Calculated properties

MnFe2Ga [I4/mmm, No. 139] (ε_biax = +2.25% in the (001) plane) was studied in r²SCAN, where its net magnetic moment equals 0.9 μB per atom.

Within r²SCAN, CoAgZn2 [P4/mmm, No. 123] (ε_biax = -0.5% in the (001) plane) is found to have a computed band gap of 0.0 eV.

ZrSi4GeN8 [I-4, No. 82] (ε_biax = +0.8% in the (001) plane) was studied in r²SCAN (remark: doubtful), where its hole mass (harmonic mean over directions) equals 2.386 m_e.

Cs2MnTe2 [Ibam, No. 72] (under uniaxial strain of -3% in the [010] direction) was studied in HSE06, where its largest spin moment on one atom equals 4.486 μB.

B1 sodium fluoride (under uniaxial strain of +2% in the [110] direction) was studied in LDA, where its computed band gap equals 6.4 eV. In the lab, unstrained NaF (Fm-3m) shows a band gap of 11.5 eV.

Within PET-MAD-S 1.6 (machine-learned potential), In5AlP2As4 [Pm, No. 6] (ε_biax = -2.4% in the (001) plane) is found to have an energy relative to the unstrained cell of 12.53 meV/atom and a mean in-plane stress, positive in tension of -3.250 GPa.

Within GFN1-xTB (tight binding), TaSi5C6 [R3, No. 146] is found to have a computed band gap of 0.0 eV.

A freestanding sheet of CdGeI6 was studied in r²SCAN, where its ionization potential equals 6.4 eV.

Within r²SCAN, Sr2RhO4 (distrontium rhodate) [I4/mmm, No. 139] is found to have a density of states within about 0.2 eV of the Fermi level of 0.302 states/eV per atom, a spin polarisation near the Fermi level of -86.74 % and a largest spin moment on one atom of 0.728 μB.

Within PBE+D3(BJ), ordered W0.25Mo0.75S2 [Pmm2, No. 25] (ε_biax = +2% in the (010) plane) is found to have a volume of 18 Å³ per atom.

AlSn [P-6m2, No. 187] (under uniaxial strain of -4.5% in the [0001] direction) was studied in WC, where its density of states within about 0.2 eV of the Fermi level equals 0.394 states/eV per atom.

Within PW91, CdAl2Se2Te2 [C2, No. 5] is found to have a computed band gap of 1.6 eV.

ordered HfSe1.25Te0.75 [Cm, No. 8] (Cm site ordering, fraction of unlike pairs = 46%) was studied in PBE+D3(BJ), where its computed band gap equals 0.0 eV.

Within r²SCAN, ordered AlP0.875As0.125 [Pmm2, No. 25] (under uniaxial strain of +2% in the [010] direction) is found to have a hole mass (harmonic mean over directions) of 0.353 m_e.

Within r²SCAN, ordered Hf0.5Zr0.5TiMoN3 [Pm, No. 6] (ε_biax = +2% in the (001) plane) is found to have a volume of 11 Å³ per atom.

SrSiSb [R3] (at 0.5 GPa) was studied in PBEsol, where its volume equals 29 Å³ per atom.

A freestanding sheet of ordered Ge0.5Sn0.5Se2 (in-plane strain: +0.8%, biaxial) was studied in LDA, where its ionization potential equals 6.0 eV.

ordered W0.5Mo0.5Se2 [P-6m2, No. 187] was studied in vdW-DF, where its hole mass (harmonic mean over directions) equals 0.867 m_e.

Within PBE, NaYbSe2 [R-3m] (-1% uniaxial strain along [1-100]) is found to have a volume of 25 Å³ per atom. When unstrained NaYbSe2 (R-3m) is measured, the volume is 24.67 Å³/atom (298 K, diffraction).

Within PET-OMat-S (machine-learned potential), NaAlSi [P4/nmm, No. 129] (ε_biax = -0.5% in the (110) plane) is found to have a lowest optical phonon at the zone centre (negative if imaginary) of 114.7 cm⁻¹.

ordered Ba0.5Sr0.5HfO3 [Fm-3m, No. 225] was studied in r²SCAN, where its volume equals 14 Å³ per atom.

Within rVV10, PbHgSe2 [P3m1, No. 156] is found to have a formation energy of -0.2 eV per atom.

θ-tantalum nitride [P-6m2, No. 187] (biaxially strained by -4.5% in the (0001) plane, cell otherwise fixed) was studied in PBEsol, where its density of states within about 0.2 eV of the Fermi level equals 0.031 states/eV per atom, its energy relative to the unstrained cell equals 135.6 meV/atom and its mean in-plane stress, positive in tension equals -49.93 GPa.

BeCl2 (beryllium chloride) [P-3m1, No. 164] (under uniaxial strain of -1.6% in the [1-100] direction) was studied in PBE+D3(BJ) (remark: doubtful), where its lattice constant c equals 5.761 Å.

PtRu2Ni [P-6m2, No. 187] was studied in PET-OMat-S (machine-learned potential), where its formation energy equals 0.2 eV per atom.

TaWC2 [Pmm2, No. 25] (biaxially strained by +2% in the (001) plane, cell otherwise fixed) was studied in r²SCAN, where its density of states within about 0.2 eV of the Fermi level equals 0.626 states/eV per atom, its mean Fermi velocity equals 3.651 10⁵ m/s, its energy relative to the unstrained cell equals 22.72 meV/atom and its mean in-plane stress, positive in tension equals 16.04 GPa.

Within HSE06@PBE, GeSi2 [Cm, No. 8] (under uniaxial strain of -2% in the [100] direction) is found to have a computed band gap of 0.7 eV.

PbCdS2 [P3m1, No. 156] was studied in HSE06@PBE, where its computed band gap equals 1.8 eV.

Within PBEsol, LiCu4PSb2 [P4/mmm, No. 123] is found to have a volume of 20 Å³ per atom.

6H-silicon carbide was studied in PBE, where its computed smallest direct gap equals 3.125 eV. In experiments on SiC (cubic, F-43m), the smallest direct gap is 6.0 eV (300 K).

Within PW91, CSi9 [Cm] (-1.2% uniaxial strain along [001]) is found to have a density of states within about 0.2 eV of the Fermi level of 0.033 states/eV per atom.

Within PBEsol, CsCuSe2 [Cmcm] is found to have a computed band gap of 0.7 eV.